{"formula": "stannite Cu2S4SnZn", "case": "+1.6% uniaxial strain along [001], other dimensions held", "xc": "LDA", "energy relative to the unstrained structure [meV atom⁻¹]": 1.830, "σ (uniaxial, tension positive) [GPa]": 1.843}
{"formula": "quartz (O2Si)", "sg": "P3221, No. 154", "case": "+1% biaxial strain in the (0001) plane", "xc": "WC", "V/N [Å3/atom]": 13.2, "experiment": "unstrained O2Si (P3221): volume 12.57 Å³/atom (diffraction)"}
{"formula": "ordered Mg0.5Zn0.5O", "sg": "F-43m, No. 216", "xc": "PBEsol", "ρ_calc [g/cc]": 4.274, "mean nearest-neighbor separation [angstrom]": 1.968, "a-axis lattice constant [angstrom]": 9.112}
{"formula": "ordered Zr0.4Ti0.6N", "sg": "R-3m, No. 166", "case": "at 6 GPa", "xc": "PET-OMat-S (machine-learned potential)", "V/N [Å3/atom]": 10.4}
{"formula": "Ge2O6TiZr", "sg": "Pmm2, No. 25", "xc": "PBE", "calculated lowest direct band-gap energy E_dir [eV]": 2.194}
{"formula": "AlCr4CuTe8", "sg": "F-43m, No. 216", "xc": "PBE", "ΔE_f [eV atom⁻¹]": -0.23}
{"formula": "AgCo", "sg": "R-3m, No. 166", "case": "at 12 GPa", "xc": "PBE", "V/N [Å3/atom]": 13.5}
{"formula": "PbBi", "sg": "P4/mmm", "xc": "LAK", "V/N [Å3/atom]": 35.1}
{"formula": "Al2GaInO6", "sg": "R3, No. 146", "case": "-2.4% biaxial strain in the (10-10) plane", "xc": "MACE-MPA-0 (machine-learned potential)", "energy relative to the unstrained structure [meV atom⁻¹]": 13.22, "mean in-plane stress (negative in compression) [GPa]": -9.020}
{"formula": "PbSi7", "sg": "Pm, No. 6", "xc": "PET-OMAD-S (machine-learned potential)", "incompressibility [GPa]": 74}
{"formula": "simple cubic Si", "case": "+1% biaxial strain in the (111) plane", "xc": "LDA", "V/N [Å3/atom]": 15.8, "experiment": "unstrained Si (Fd-3m): volume 20.02 Å³/atom (300 K, diffraction)"}
{"formula": "Mn3Ni8Pt", "sg": "C2/m, No. 12", "xc": "PBE", "electronic DOS in a window of about ±0.4 eV centered on the Fermi energy [states/eV per atom]": 0.956, "spin polarisation of the electronic states near the Fermi level [%]": 8.92, "max. atomic spin moment m_s [μB]": 3.181}
{"formula": "AgCoO2", "sg": "R-3m, No. 166", "case": "-0.75% uniaxial strain along [0001]", "xc": "PBEsol", "a-axis lattice constant [angstrom]": 2.849, "lattice parameter c [angstrom]": 18.23, "ρ_calc [g/cc]": 7.729, "mean nearest-neighbor separation [angstrom]": 1.945, "shortest Ag–neighbor distance in the first coordination shell [angstrom]": 2.100, "longest Ag bond length in the first coordination shell [angstrom]": 2.100, "experiment": "unstrained AgCoO2 (3-layer polytype, R-3m): a = 2.873, c = 18.336 Å (powder)"}
{"formula": "W2ReS6O3", "sg": "Cmmm", "xc": "PBE", "ΔE_f [eV atom⁻¹]": -0.69}
{"formula": "TaNbN2", "sg": "P-6m2", "case": "+3% uniaxial strain along [11-20]", "xc": "PET-OMat-S (machine-learned potential)", "V/N [Å3/atom]": 11.2}
{"formula": "Al2Ca", "sg": "I4/mmm, No. 139", "case": "on the lattice of CaCd2", "xc": "AM05", "Fermi velocity averaged over the Fermi surface [10⁵ m/s]": 8.475}
{"formula": "MnO6Rb2Sn2", "sg": "C2221, No. 20", "xc": "PBE+U", "ΔE_f [eV atom⁻¹]": -1.93}
{"formula": "AgCaLaO6Te", "sg": "F-43m, No. 216", "xc": "r2SCAN", "remark": "doubtful", "m_h* (harmonic average over directions) [m0]": 0.738}
{"formula": "Al5As3PSb", "sg": "R3m, No. 160", "xc": "GFN1-xTB (tight binding)", "remark": "without LO-TO splitting", "highest Γ-point phonon frequency [cm^-1]": 409}
{"formula": "MoNb2S8W", "sg": "Pmm2, No. 25", "case": "+1% uniaxial strain along [100]", "xc": "GFN1-xTB (tight binding)", "remark": "doubtful: this method may have relaxed the cell to another structure than the given one", "V/N [Å3/atom]": 16.9}
{"formula": "O3SiZn", "sg": "C2/m, No. 12", "case": "+1% uniaxial strain along [010]", "xc": "PBE", "a-axis lattice constant [angstrom]": 12.23, "unit cell dimension b [angstrom]": 2.880, "lattice parameter c [angstrom]": 5.822, "ρ_calc [g/cc]": 4.763, "mean nearest-neighbor separation [angstrom]": 1.774, "shortest Si–neighbor distance in the first coordination shell [angstrom]": 1.664, "experiment": "unstrained O3SiZn (amorphous): density 3.86 g/cm³ (glass)"}
{"formula": "ZnGeTe2", "sg": "P4/mmm", "case": "on the lattice of ZnCdTe2", "xc": "SCAN", "electronic DOS in a window of about ±0.2 eV centered on the Fermi energy [states/eV per atom]": 0.239, "Fermi velocity averaged over the Fermi surface [10⁵ m/s]": 5.702}
{"formula": "NbCrN", "sg": "P4/nmm", "xc": "PBE", "a-axis lattice constant [angstrom]": 3.022, "lattice parameter c [angstrom]": 7.365, "ρ_calc [g/cc]": 7.844, "mean nearest-neighbor separation [angstrom]": 2.070, "shortest Nb–neighbor distance in the first coordination shell [angstrom]": 2.154, "longest Nb bond length in the first coordination shell [angstrom]": 2.317, "experiment": "a = 3.037, c = 7.391 Å (Z-phase)"}
{"formula": "PtCo3GeS2", "sg": "R-3m", "xc": "MACE-MPA-0 (machine-learned potential)", "remark": "without LO-TO splitting", "highest Γ-point phonon frequency [cm^-1]": 352}
{"formula": "AlAs2In2Sb", "sg": "I-4m2, No. 119", "xc": "PBE", "remark": "without LO-TO splitting", "highest Γ-point phonon frequency [cm^-1]": 315}
{"formula": "NbNi2Si4Ti", "sg": "P2/m, No. 10", "xc": "MACE-MPA-0 (machine-learned potential)", "G_Hill [GPa]": 70.56, "polycrystalline Young's modulus (Hill) [GPa]": 185.5}
{"formula": "CdMg3S3Se3Zn2", "sg": "P31m, No. 157", "case": "-1.2% uniaxial strain along [0001]", "xc": "HSE06@PBE", "calculated lowest direct band-gap energy E_dir [eV]": 2.871}
{"formula": "BrHfN", "case": "sheet", "xc": "PBE", "calculated energy gap [eV]": 2.10}
{"formula": "W4S4Se3Te", "sg": "Pm", "xc": "rev-vdW-DF2", "ΔE_f [eV atom⁻¹]": -0.69}
{"formula": "Ba2O6SnTi", "sg": "Fm-3m, No. 225", "case": "-0.8% biaxial strain in the (001) plane", "xc": "rigid-ion Morse (force field)", "energy relative to the unstrained structure [meV atom⁻¹]": 1.331, "mean in-plane stress (negative in compression) [GPa]": -2.025}
{"formula": "Hf2O8SnZr", "sg": "Pmm2, No. 25", "xc": "PBE", "ρ_calc [g/cc]": 8.345, "mean nearest-neighbor separation [angstrom]": 2.059, "a-axis lattice constant [angstrom]": 3.598, "unit cell dimension b [angstrom]": 3.604, "lattice parameter c [angstrom]": 10.66, "⟨d_NN⟩ (Sn site, 4-fold coordination) [angstrom]": 2.069}
{"formula": "AuIn4Sb5", "sg": "Cm, No. 8", "case": "on the lattice of In4GaSb5", "xc": "PBE", "electronic DOS in a window of about ±0.2 eV centered on the Fermi energy [states/eV per atom]": 0.405}